Compound  Symmetry  System  Functional  Remark  Result  lab value
YMnSi  P4/nmm  -  hybrid DFT (HSE06)  doubtful  lowest optical phonon at the zone centre (negative if imaginary) 133.2 cm⁻¹  -
cesium rubidium bismuth fluoride CsRb2BiF6  R3  -  HSEsol  -  volume 23.0 Å³/atom  -
ordered Hf0.5Zr1.5Sb  P1  -  MACE-MPA-0 (machine-learned potential)  -  volume 22.4 Å³/atom  -
FrK4Br5  Immm  -  PET-MAD-S 1.6 (machine-learned potential)  -  volume 39.7 Å³/atom  -
ZnGeAs2  Pna21  -  HISS  -  calculated band gap 1.52 eV  ZnGeAs2 (I-42d): band gap = 1.15 eV
LaAl intermetallic  P21/m  -  MACE-MPA-0 (machine-learned potential)  -  volume 29.7 Å³/atom  -
ordered Ba0.75Sr0.25InN  I4mm  -  r2SCAN+SOC  -  energy of formation -0.52 eV/atom  -
Mg3Hf4Zr2 intermetallic  P-1  at 2 GPa  SG4  -  volume 21.8 Å³/atom  -